DFT results

monoclinic Ge3Si3N8 in C2, no. 5 by DFT (r2SCAN) (remark: doubtful: it includes the strain energy of another functional's geometry) -> formation energy -0.67 eV atom⁻¹
rhombohedral Al2S3 (aluminum sulfide) in R-3c, no. 167 by DFT (PBEsol) -> formation energy -1.11 eV atom⁻¹ [experiment: Al2S3 (P61): formation enthalpy = -172.9 kcal/mol (298 K, combustion microbomb calorimetry)]
Mg2Cd2HgTe3Se2 in C2 by DFT (r2SCAN) -> formation energy -0.76 eV atom⁻¹
tetragonal In2AlSb3 (indium aluminum antimonide) in I-4m2, no. 119 by PET-OMat-S (machine-learned potential) -> formation energy -0.11 eV atom⁻¹
trigonal InGa3Se3S in P3m1, no. 156 by PBE+D3(BJ) -> formation energy -0.56 eV atom⁻¹
tetragonal CdSc2Se4 (cadmium scandium selenide) in P-42m, no. 111 by DFT (LDA) -> formation energy -1.17 eV atom⁻¹
TaNbWSe2S4 in Cm by SevenNet-l3i5 (machine-learned potential) (remark: doubtful: it includes the strain energy of another functional's geometry) -> formation energy -0.87 eV atom⁻¹
orthorhombic WMo2 intermetallic in Fmmm, no. 69 by SevenNet-l3i5 (machine-learned potential) -> formation energy -0.02 eV atom⁻¹
hexagonal Si3As3N in P63/m, no. 176 by DFT (PBEsol) -> formation energy -0.04 eV atom⁻¹
hexagonal Ba2ScCAs in P-6m2, no. 187 by AM05 (remark: doubtful: it includes the strain energy of another functional's geometry) -> formation energy -0.10 eV atom⁻¹
LaSiGeNbO8 in I-4m2 by SevenNet-0 (machine-learned potential) -> formation energy -2.51 eV atom⁻¹
α-cristobalite SiO2 in P41212 by SCAN (remark: doubtful: it includes the strain energy of another functional's geometry) -> formation energy -3.07 eV atom⁻¹ [experiment: formation enthalpy = -909.5 kJ/mol, or -3.142 eV/atom (α-cristobalite, 298 K)]
CdZnAlGa3O8 in R3m by DFT (PBEsol) -> formation energy -1.98 eV atom⁻¹
monoclinic In3Ga4P5As2 in Cm, no. 8 by rVV10 (remark: doubtful: it includes the strain energy of another functional's geometry) -> formation energy -0.28 eV atom⁻¹
demicheleite-(I) (BiSI) in Pnma by DFT (PBEsol) -> formation energy -0.53 eV atom⁻¹ [experiment: formation enthalpy = -0.4187 eV/atom (powder, 298 K, EMF with an ionic-liquid electrolyte)]
rhombohedral InBP2 in R3m, no. 160 by DFT (PBE) -> formation energy 0.14 eV atom⁻¹
trigonal Cd6Se2STe3 in P31m, no. 157 by DFT (PBEsol) -> formation energy -0.46 eV atom⁻¹
monoclinic Sc6AlIn3N10 (scandium aluminum indium nitride) in Pm, no. 6 by DFT (PBE) (remark: doubtful: it includes the strain energy of another functional's geometry) -> formation energy -1.31 eV atom⁻¹
hexagonal Ca4Sb2Se in P-6m2, no. 187 by PBE+D3 (remark: doubtful: it includes the strain energy of another functional's geometry) -> formation energy -1.17 eV atom⁻¹
rhombohedral Nb2CS2 in R-3m, no. 166 by PET-OMAD-S (machine-learned potential) (remark: doubtful: it includes the strain energy of another functional's geometry) -> formation energy -0.98 eV atom⁻¹
InGaO3 in Cm by r²SCAN+D3(BJ) (remark: doubtful: it includes the strain energy of another functional's geometry) -> formation energy -1.93 eV atom⁻¹
WC-type NbN by SevenNet-l3i5 (machine-learned potential) -> formation energy -1.11 eV atom⁻¹ [experiment: NbN (phase not stated): formation enthalpy = -235.9 kJ/mol (298 K)]
orthorhombic Ga3AsSb2 in Imm2, no. 44 by DFT (PBEsol) -> formation energy -0.18 eV atom⁻¹
monoclinic In2O3 (indium oxide) in C2/c, no. 15 by DFT (LDA) (remark: doubtful: it includes the strain energy of another functional's geometry) -> formation energy -1.62 eV atom⁻¹ [experiment: In2O3 (Ia-3): formation enthalpy = -930.9 kJ/mol (298 K)]